| crystal | symmetry | system | expt. | theory | remark | bulk modulus B_0 [GPa] |
|---|---|---|---|---|---|---|
| ordered Mg₀.₂₅Cd₀.₅Zn₀.₂₅O | Pm | - | - | MACE-MPA-0 (machine-learned potential) | - | 103 |
| ordered HgSe₀.₅Te₀.₅ | R3m | - | - | r²SCAN | - | 44 |
| lead chloride (PbCl₂) | Fm-3m | - | PbCl2 (Pnma): bulk modulus = 34 GPa (powder, high-pressure XRD equation of state) | PBEsol | - | 44 |
| rock-salt InN | Fm-3m | - | bulk modulus = 163 GPa (rock-salt, high-pressure phase, zero-pressure value, energy-dispersive XRD) | r²SCAN | - | 186 |
| GeSSe | P3m1 | - | - | PBE+D3(BJ) | - | 40 |
| indium gallium scandium nitride (InGa₄ScN₆) | Cm | - | - | PET-OMAD-S (machine-learned potential) | - | 162 |
| hcp Al | P63/mmc | started as hcp | Al (fcc, Fm-3m): bulk modulus = 76 GPa (298 K, from elastic constants) | PBEsol | - | 79 |
| hafnium niobium silicide (HfNb₃Si₄) | Pm | - | - | PET-OMat-S (machine-learned potential) | - | 178 |
| Y2O3 | P-4m2 | - | Y2O3 (C-type cubic bixbyite, Ia-3): bulk modulus = 147 GPa (powder, high-pressure XRD) | PBEsol | - | 117 |
| GePbCSn | P3m1 | - | - | PET-OMat-S (machine-learned potential) | - | 53 |
| manganese molybdenum nitride (MnMoN₂) | P-6m2 | - | - | MACE-MPA-0 (machine-learned potential) | not the ground state | 267 |
| NaLaTi2O6 | P4/mmm | at 12 GPa | - | PBE | - | 228 |
| ordered In₀.₅Al₀.₅GaO₃ | Cm | - | - | SevenNet-l3i5 (machine-learned potential) | doubtful: the cell is unstable against strain in DFT | 98 |
| calcium boride (CaB₆) | Pm-3m | on the lattice of LaB6 | unstrained CaB6 (Pm-3m): bulk modulus = 170 GPa (powder, synchrotron XRD in a diamond anvil cell at room temperature) | PET-OMAD-S (machine-learned potential) | - | 123 |
| beta-tin Si | I4₁/amd | - | Si (Fd-3m): bulk modulus = 99 GPa (experimental reference value) | PBEsol | - | 116 |
| cadmium magnesium oxide (Cd₃Mg₄O₇) | Imm2 | - | - | SevenNet-0 (machine-learned potential) | - | 104 |
| TiSi₃C₄ | P3m1 | - | - | GFN1-xTB (tight binding) | - | 189 |
| tantalum niobium vanadium nitride (TaNb₂VN₄) | R3m | - | - | PET-OMat-S (machine-learned potential) | - | 255 |
| ordered SnGe₀.₅Si₁.₅N₄ | Pm | - | - | PET-OMat-S (machine-learned potential) | - | 128 |
| CaCl2 | Fm-3m | - | - | PBEsol | - | 44 |
| YbZn2Sb2 | P-3m1 | on the lattice of YbMg2Sb2 | - | PET-OMat-S (machine-learned potential) | doubtful: it relaxed to a cell whose proportions differ from the given one's by over 8% | 37 |
| ScMnBC | P4mm | - | - | MACE-MPA-0 (machine-learned potential) | - | 135 |
| scandium gallium aluminum nitride (Sc₂GaAl₃N₆) | Cm | - | - | PET-OMAD-S+D3(BJ) (machine-learned potential) | - | 228 |
| Ge₃S₂Se | P-3m1 | - | - | PBE | - | 59 |
| Ta2NbC3 | P-3m1 | - | - | PET-OMat-S (machine-learned potential) | - | 305 |
| Fe-Pt-Ni compound Fe₆PtNi | P4/mmm | - | - | EAM (force field) | doubtful: it relaxed to a cell whose proportions differ from the given one's by over 8% | 193 |
| GaAlNP | P3m1 | - | - | LDA | - | 122 |
| copper selenide (Cu₂Se) | Pn-3m | - | - | r²SCAN | - | 58 |
| LaNaOS | P4/nmm | - | - | MACE-MPA-0 (machine-learned potential) | - | 60 |
| ordered Hg₀.₅Zn₀.₅S | P6₃mc | - | - | PET-MAD-S 1.6 (machine-learned potential) | - | 63 |
| Ga2AlSb3 | I-4m2 | - | - | PBEsol | - | 52 |
| Co3Ru2Si10 | I4/mmm | - | - | PET-OMat-S (machine-learned potential) | - | 157 |